DFT results

crystal & space group & system & method & remark & result & experimental value \\
\hline
ZnSiN2 & R3m & (11-20) surface, 9.2 Å film & HSE06@PBE & - & calculated VBM–CBM gap 2.57 eV & - \\
In2AlN3 & #156 & neutral N monovacancy (site 6 of 6), 36-atom cell & DFT (PBEsol) & doubtful & net spin magnetization integrated over the cell 0.116 Bohr magnetons; maximum spin magnetic moment on a single atom 0.006 Bohr magnetons & - \\
MgBe3O4 & P3m1 & (11-20) surface, 5.7 Å film & SevenNet-l3i5 (machine-learned potential) & - & surface energy per unit area 0.59 J/m^2 & - \\
CaBe2As2 & P-3m1 & (11-20) surface, 7.6 Å film & HSE06 hybrid DFT & - & calculated VBM–CBM gap 1.95 eV & - \\
YScInN3 & I4mm & Si substituting for N (next to 4 In, 1 Sc and 1 Y), 1 in 15 & r2SCAN meta-GGA & - & a-axis lattice constant 3.339 Å; lattice parameter c 14.88 Å; avg. dopant–NN distance (6 neighbors) 2.607 Å; relative change in volume per atom 6.537 % & - \\
GaVTe4 & #10 & neutral Ga monovacancy, 24-atom cell & PBE+D3(BJ) & - & electronic density of states near the Fermi level (within about 0.4 eV) 0.623 states/eV per atom; net spin magnetization integrated over the cell 0.002 Bohr magnetons; maximum spin magnetic moment on a single atom 0.893 Bohr magnetons & - \\
ZrTiN2 & #166 & Nb at the Zr position, 1 in 7 & DFT-LDA & - & a-axis lattice constant 3.070 Å; lattice parameter c 15.08 Å; avg. dopant–NN distance (6 neighbors) 2.223 Å; relative change in volume per atom -0.871 % & - \\
CuO & P42/mmc & (101) surface, 10.1 Å film & PBE+D3(BJ) & - & electronic density of states near the Fermi level (within about 0.2 eV) 0.563 states/eV per atom & - \\
Sc2InAlN4 (11-20) surface & #166 & 7.9 Å film & PBE0 & - & electron affinity 2.39 eV & - \\
zinc-blende SiGe & F-43m & - & r2SCAN meta-GGA & - & longitudinal wave velocity of the polycrystalline aggregate 6.572 km/s; S-wave velocity of the polycrystalline material 4.035 km/s; Debye temperature from elastic constants 478.1 K & - \\
Ta2NbN3 (010) surface & #46 & 13.4 Å film & MACE-MPA-0 (machine-learned potential) & - & surface energy per unit area 2.21 J/m^2 & - \\
hexagonal close-packed aluminum & - & neutral single vacancy, 36-atom cell, from the pure elements & EAM (force field) & - & defect formation energy 0.81 eV & Al (Fm-3m): vacancy formation energy = 0.67 eV (monovacancy) \\
Ga3AsSb2 (11-20) surface & #156 & 8.6 Å film & r2SCAN+D4 & - & calculated VBM–CBM gap 0.90 eV & - \\
cubic cadmium sulfide & #216 & - & MACE-MPA-0 (machine-learned potential) & - & atomic volume 26.3 Å³/atom & volume = 24.81 Å³/atom (diffraction) \\
L12 Ni3Fe & Pm-3m & (111) surface, 8.1 Å film & DFT (PBE) & - & workfunction 5.05 eV & - \\
cubic BAs & F-43m & - & DFT-LDA & - & effective mass of electrons 0.29 m_e & - \\
SnGe2O6 & #15 & Ga at the Sn position, 1 in 4 & DFT (PBEsol) & - & net spin magnetization integrated over the cell 1 Bohr magnetons; maximum spin magnetic moment on a single atom 0.174 Bohr magnetons & - \\
C15 SrPt2 & - & Zr at the Sr position, 1 in 8 & DFT (PBE) & - & energy of substitution 0.91 eV & - \\
wurtzite aluminum nitride (10-10) surface & - & 10.8 Å film & PBE+D3(BJ) & doubtful: it includes the strain energy of another functional's geometry & surface energy per unit area 2.73 J/m^2 & - \\
Nb2InC MAX phase & P63/mmc & neutral Nb vacancy, 32-atom cell, from the pure elements & r2SCAN meta-GGA & doubtful: it includes the strain energy of another functional's geometry & defect formation energy 3.18 eV & - \\
Fe3Co2Pt (110) surface & #123 & 3.9 Å film & DFT (PBE) & - & mean NN distance 2.420 Å; z_max − z_min of the slab's atomic positions 1.927 Å; closest atom–atom distance 2.371 Å & - \\
CdMnS2 & #160 & - & DFT (PBEsol) & - & a-axis lattice constant 4.026 Å; lattice parameter c 19.53 Å & - \\
HfTi2NbN4 & P3m1 & - & DFT (PBE) & - & a-axis lattice constant 3.008 Å; lattice parameter c 10.65 Å & - \\
VWSi & #189 & - & r2SCAN meta-GGA & - & electronic density of states near the Fermi level (within about 0.4 eV) 0.517 states/eV per atom & - \\